PdBr2, ultrathin sheet, with the lattice vectors of NiBr2; DFT-PBEsol; electronic DOS in a window of about ±0.2 eV centered on the Fermi energy: 1.631 states/eV per atom
thortveitite-type Y2Si2O7, biaxially strained by +3% in the (001) plane; HSE06@PBE; calculated smallest direct gap: 6.355 eV
ZrHf6N7 in C2/m, No. 12, biaxially strained by +2.4% in the (001) plane; DFT (r2SCAN); V/N: 11.9 Å^3/atom
Mn9PtFe2 in P4/mmm, No. 123, +3% uniaxial deformation along [100]; DFT (LDA); c-axis lattice parameter: 10.20 angstrom; ρ_calc: 10.56 g/cc; mean distance to the closest neighbouring atom: 2.390 angstrom; shortest Fe–neighbor distance in the first coordination shell: 2.350 angstrom; distance from iron to the furthest atom in its first coordination sphere: 2.487 angstrom; mean lateral strain ε_lat: -1.012 %
HgCd5Se6 in Cm, No. 8, +2.4% uniaxial deformation along [100]; DFT-PBEsol; V/N: 28.6 Å^3/atom
tetragonal perovskite TiBaO3, biaxially strained by +1% in the (110) plane; hybrid DFT (HSE06); calculated energy band gap: 3.21 eV [observed: unstrained TiBaO3 (tetragonal, P4mm): band gap = 3.3 eV]
hexagonal close-packed Ta; DFT (r2SCAN); V/N: 18.6 Å^3/atom [observed: Ta (P-421m): volume = 18.41 Å³/atom (diffraction)]
PbSrO3 in Pm-3m, No. 221; AM05; V/N: 15.5 Å^3/atom [observed: PbSrO3 (Pnma): volume = 14.54 Å³/atom (diffraction)]